{"compound": "La1 P2 Y1", "space_group": "P4/mmm", "method": "r²SCAN", "mean atomic volume [A^3/atom]": 25.5}
{"compound": "orthorhombic lanthanum lutetium oxide", "system": "(001) biaxial strain, ε = +2%", "method": "GGA-PBEsol", "mean atomic volume [A^3/atom]": 14.7}
{"compound": "Ba2HfS2Se2", "space_group": "I4/mmm", "method": "r²SCAN", "mean atomic volume [A^3/atom]": 28.8}
{"compound": "AlNbO4", "space_group": "P2/c", "method": "PET-MAD-S 1.6+D3(BJ) (machine-learned potential)", "mean atomic volume [A^3/atom]": 10.0}
{"compound": "Cu1 Pt1 W1", "space_group": "P4/nmm", "system": "(110) biaxial strain, ε = +2%", "method": "r2SCAN-L", "mean atomic volume [A^3/atom]": 14.7}
{"compound": "C1 Hf2 N3 Nb2", "space_group": "P-3m1", "method": "HSE03", "mean atomic volume [A^3/atom]": 11.2}
{"compound": "ordered Sc0.625Al0.375N", "space_group": "R-3m", "method": "GGA-PBEsol", "mean atomic volume [A^3/atom]": 10.1}
{"compound": "Sc2 Te4 Zr1", "space_group": "Cmmm", "method": "PET-OMat-S (machine-learned potential)", "mean atomic volume [A^3/atom]": 28.1}
{"compound": "Bi1 O2 Sc2", "space_group": "I4/mmm", "method": "r2SCAN+rVV10", "mean atomic volume [A^3/atom]": 16.9}
{"compound": "Ca1 Li1 Sb1", "space_group": "I4/mmm", "method": "HSE", "mean atomic volume [A^3/atom]": 26.3}
{"compound": "ordered Zn0.8Cd0.2S", "space_group": "I-4m2", "method": "PET-OMAD-S (machine-learned potential)", "mean atomic volume [A^3/atom]": 20.2}
{"compound": "Be1 Cd4 Se2 Te3", "space_group": "Cm", "method": "r²SCAN", "mean atomic volume [A^3/atom]": 29.8}
{"compound": "In1 Rh2 Zn1", "space_group": "P4/mmm", "system": "(110) biaxial strain, ε = -2%", "method": "mBEEF", "mean atomic volume [A^3/atom]": 14.4}
{"compound": "Be3 Cd5 Se4 Te4", "space_group": "R3m", "method": "MACE-MPA-0 (machine-learned potential)", "mean atomic volume [A^3/atom]": 28.1}
{"compound": "Ba3 Lu4 O9", "space_group": "R-3", "method": "MACE-MPA-0 (machine-learned potential)", "mean atomic volume [A^3/atom]": 16.4, "measured": "Ba3 Lu4 O9 (R3): volume = 16.24 Å³/atom (diffraction)"}
{"compound": "Pb3 S2 Se4 Sn3", "space_group": "C2", "system": "(010) biaxial strain, ε = +0.5%", "method": "r²SCAN", "mean atomic volume [A^3/atom]": 28.0}